Calculated properties

* Hf3Pt2Ag3 in P-62m: HSE06 calculated E_g 0.00 eV
* NaAgF4 in Fmmm, Ca_{Na} defect, 1 of 4 replaced: r2SCAN (remark: doubtful) total magnetic moment per cell 1 μB
* CaMg2Cu2 in I4/mmm, neutral Ca-on-Cu antisite, 25-atom cell, from the pure elements: MACE-MPA-0 (machine-learned potential) formation enthalpy 1.47 eV
* MnGa2S3Te in P1: r2SCAN+rVV10 largest atomic spin magnetic moment 4.358 μB
* ZrGe2O6 in P-31m, (10-11)-oriented surface, t_film = 12.4 Å: MS0 VBM depth below vacuum 7.36 eV
* ScZrN2 in R-3m, (11-20)-oriented surface, t_film = 6.4 Å: WC calculated E_g 0.00 eV
* MgZr3Co3Ru in Cm: PBEsol+DMFT maximum PM-phase persistent d-shell moment 0.484 μB, largest equal-time local magnetic moment of any d shell 1.493 μB, quasiparticle mass renormalisation 1.646
* CuGeO3 in C2/m, sheet, 1 layer: r2SCAN+D3(BJ) (remark: not the ground state) ΔH_f -1.29 eV atom⁻¹
* orthorhombic perovskite NaOsO3: PBEsol bulk modulus 153 GPa [observed: bulk modulus = 152 GPa (orthorhombic perovskite, synchrotron XRD compression to 41 GPa)]
* HfFeGe in P4/nmm, (100) surface, 9.6 Å film: vdW-DF-cx electron work function 4.38 eV
* LaPdCuGa in R3m: PBEsol mean atomic volume 19.6 Å^3/atom
* LaYAg2 in P4/mmm, (110) surface, 7.7 Å film: PBEsol D(E) averaged from about 0.2 eV below to about 0.2 eV above E_F 1.093 states/eV per atom
* Zr4VN4 in I4/m, (101)-oriented surface, t_film = 7.6 Å: PBEsol D(E) averaged from about 0.2 eV below to about 0.2 eV above E_F 0.722 states/eV per atom
* Pb4CdS2Se3 in Cm: r2SCAN (remark: doubtful) average electron effective mass 0.24 m₀
* chalcopyrite ZnSnAs2, Ti_{Sn} defect, dopant: Ti, 10%: HSE12 calculated width of the largest electronic gap close to E_F 1.377 eV, calculated occupied-unoccupied gap 1.377 eV [observed: undoped ZnSnAs2 (I-42d): band gap = 0.7 eV (polycrystal, thermal gap from Arrhenius slope of high-temperature conductivity)]
* Y3Sc5N8 in Cm, neutral Va_{Sc} defect (site 1 of 5), 32-atom supercell, elemental reference states: r2SCAN formation enthalpy 10.14 eV